First-principles data

LDA gives a neutral aluminum monovacancy (site 1 of 4) in Al$_4$Te$_2$SeS in P3m1 (32-atom cell, from the pure elements) an energy of formation of 1.62 eV.
PBEsol gives intermetallic Fe$_3$Ni$_5$ in Amm2 an E$_f$ of 0.00 eV atom⁻¹.
PBEsol predicts that MgAl$_2$O$_4$ spinel in Fd-3m has a highest zone-center phonon frequency of the computed cell of 746.2 cm-1.
PBE gives intermetallic WMo$_3$ in R-3m a lattice parameter a of 8.950 Å, a c-axis lattice parameter of 2.743 Å, a crystallographic density D$_x$ of 12.35 g/cm^3, an avg. NN distance r$_{NN}$ of 2.741 Å and a shortest interatomic distance d$_{min}$ of 2.741 Å.
PBE+D3(BJ) gives P substituting for Se in 1T-HfSe2 in P-3m1 (12.5% P) a lattice parameter a of 3.688 Å, a c-axis lattice parameter of 5.944 Å, an average distance from the dopant site to its 3 nearest neighbors of 2.554 Å and a change in average atomic volume of -3.466 %.
PBEsol predicts that Ge$_2$SSe in Pmc2$_1$ has a hole conductivity effective mass (directional harmonic mean) of 0.427 m₀.
LAK predicts that a diamond cubic Si(001) slab in Fd-3m (15.0 Å film, hydrogen-capped) has a calculated smallest direct gap of 1.589 eV. As measured, bulk Si (diamond, Fd-3m) has a smallest direct gap of 3.4 eV (approximate).
HSEsol gives the (110) surface of Li3Sb in Fm-3m (13.9 Å film) a valence band maximum below the vacuum level of 4.29 eV. Measurements on Li3Sb (α, Na3As type, P63/mmc) find an ionisation energy of 3.9 eV (photoemissive threshold).
PBE+D3(BJ) gives SbSeI in Pnma a lattice parameter a of 8.619 Å, a b-axis length of 4.110 Å and a c-axis lattice parameter of 10.41 Å. In the lab, it shows a = 8.708, b = 4.131, c = 10.422 Å (on the paper's own axes).
SevenNet-l3i5 (machine-learned potential) gives a Mg$_2$PCl(11-20) slab in P3m1 (11.9 Å film) a surface formation energy of 0.53 J/m^2.
PBEsol gives a (001) slab of cadmium selenide CdSe in Fm-3m (14.2 Å film) an avg. NN distance r$_{NN}$ of 2.764 Å, a z$_{max}$ − z$_{min}$ of the slab's atomic positions of 11.41 Å and a shortest interatomic distance d$_{min}$ of 2.713 Å.
HSE06@PBE gives a wurtzite CdTe(10-10) slab in P6$_3$mc (16.2 Å film) a valence band maximum below the vacuum level of 5.72 eV. As measured, CdTe (F-43m) has an ionisation energy of 5.8 eV.
PET-OMat-S+D3(BJ) (machine-learned potential) predicts that an indium-for-tin substitution in SnSi$_4$C$_5$ in R3m (1 in 4) has a substitutional energy of 0.94 eV.
LDA gives 1T-SnSe$_2$ an E$_f$ of -0.32 eV atom⁻¹. When it is measured, the formation enthalpy is -124.7 kJ/mol (298 K).
PBEsol gives a neutral hafnium monovacancy (next to 5 S and 1 Se) in a sheet of Hf$_2$S$_3$Se (36-atom cell, from the pure elements) an energy of formation of 6.56 eV.
PBE predicts that a (001) slab of cerussite (PbCO$_3$) (17.1 Å film) has a surface formation energy of 0.25 J/m^2.
PBEsol gives a scheelite-type ThGeO$_4$(001) slab (11.5 Å film) a surface formation energy of 1.01 J/m^2.
PBE predicts that a neutral Si-on-Ge antisite in V6GeSi in Pm-3 (32-atom cell) (remark: doubtful) has a density of states within about 0.4 eV of the Fermi energy of 1.144 states/eV per atom, a spin polarisation near the Fermi level of -4.24 % and a net spin magnetization integrated over the cell of 1.767 μ_B.
PBE+D3(BJ) gives I substituting for Te (site 2 of 3) in W4Se5Te3 in P3m1 (16.7% I) a calculated ε(lowest unoccupied) − ε(highest occupied) of 0.000 eV.
SevenNet-0+D3(BJ) (machine-learned potential) predicts that a free-standing 2D crystal of Sn$_3$S$_4$Se$_2$ in C2/m (1 layer) has an energy of cleavage of 0.29 J/m^2.
MACE-MPA-0 (machine-learned potential) gives the (110) surface of CoNi2Si6 in Immm (6.2 Å film) a surface formation energy of 1.24 J/m^2.
MS2 gives a neutral zinc monovacancy (next to 3 S and 1 Se) in Zn$_2$SSe in P3m1 (under +1% of biaxial strain in the (0001) plane, 36-atom cell, from the pure elements) (remark: doubtful: it includes the strain energy of another functional's geometry) an energy of formation of 3.79 eV.
PBE+D3 predicts that a free-standing 2D crystal of tetradymite-type Sb$_2$SeTe$_2$ (2 layers) has a valence band maximum below the vacuum level of 4.78 eV.
PBE+D3(BJ) gives a free-standing 2D crystal of TiVP$_2$S$_6$ in C2 (2 layers) (remark: doubtful) an avg. NN distance r$_{NN}$ of 2.138 Å, a height difference Δz between the highest and lowest atoms of 9.387 Å and an average interlayer spacing of 6.226 Å.
PBEsol predicts that a neutral lutetium monovacancy in lutetium aluminum oxide LuAl$_3$O$_6$ in R3 (40-atom cell) has an average outward relaxation of the first-neighbor shell around the defect of 0.116 Å and a greatest distance moved by any host atom of 0.207 Å.
PBE+D3(BJ) predicts that TiSnS2Se2 in P2/m has an average interlayer spacing of 5.693 Å.
SevenNet-0+D3(BJ) (machine-learned potential) predicts that In2SeS in P-3m1 has an average volume per atom of 28.0 Å³/atom.
PET-OMat-S (machine-learned potential) predicts that GaAlAsP in I212121 has a polycrystalline shear wave velocity of 3.381 km s⁻¹ and a Debye temperature derived from elastic moduli of 397.4 K.
SevenNet-l3i5 (machine-learned potential) predicts that a neutral Zn vacancy in ZnTe in I-4m2 (under +1.6% of biaxial strain in the (001) plane, 32-atom cell, Te-rich) has an energy of formation of 0.68 eV.
SevenNet-l3i5 (machine-learned potential) gives neutral interstitial hydrogen in magnesium zinc oxide MgZn$_4$O$_5$ in Cm (30-atom cell, from the pure elements) an energy of formation of 0.97 eV.
LDA gives an intermetallic Mn$_3$Pt(0001) slab in P6$_3$/mmc (7.9 Å film) (remark: doubtful) an avg. NN distance r$_{NN}$ of 2.326 Å, a z$_{max}$ − z$_{min}$ of the slab's atomic positions of 5.962 Å and a shortest interatomic distance d$_{min}$ of 2.251 Å.
PBE+D3(BJ) predicts that neutral interstitial hydrogen in tungsten molybdenum selenide WMoSe$_4$ in P-6m2 (24-atom cell, from the pure elements) has an energy of formation of 1.04 eV.